Calculated properties

- ThMnC (P42/mmc): r2SCAN mean atomic volume 18.1 Å3/atom
- MnSbF8 (C2): r2SCAN+U largest atomic magnetic moment 3.15 μ_B, saturation magnetisation μ_0M_s 0.00 T, energy by which FM order is favored over the best competing order -1 meV per magnetic atom
- lanthanum vanadium trioxide (R3̄m, rhombohedral): PBE+U mean atomic volume 12.2 Å3/atom; vs measured: LaVO3 (Pnma): volume 12.08 Å³/atom (diffraction)
- LuHfNbO₆ (Cc, monoclinic): r2SCAN E_form -3.51 eV/atom
- KLiSc2Te4 (R-3m): HSE06 calculated direct band gap 2.15 eV
- Sr₄MnO₅ (C2/m, monoclinic), element: Mn: PBEsol+U+V (U and V by linear response) Eg (PBEsol+U+V) 2.25 eV
- MnOsO₄ (I4₁md, tetragonal): r2SCAN+U mean atomic volume 10.6 Å3/atom
- ordered Mg₀.₅Cd₀.₅Se (Cmmm, orthorhombic): HSE06 calculated energy gap 2.58 eV
- PdZn₂ (P6₂22, hexagonal): r2SCAN mean atomic volume 14.0 Å3/atom
- Cs2AcSe2 (R-3m): r2SCAN+rVV10 ionisation energy of a free-standing layer 2.57 eV, vacuum level offset ΔE_vac between the two sides of an isolated layer 0.00 eV, calculated bandgap difference ΔEg (isolated layer minus bulk crystal) 0.00 eV, total magnetic moment per area of an isolated single layer 0 μB per nm², E_exf per unit area 21.1 meV/Å^2
- LiRh₂B₂ (C2/c, monoclinic): r2SCAN magnetic moment per atom 0.00 μB/atom
- Al₂SiO₅ (C2/c, monoclinic): r2SCAN calculated direct band gap 6.90 eV; vs measured: Al2SiO5 (Pnma): band gap 9.1 eV (single crystal, XPS valence edge plus core-level electron energy loss onset)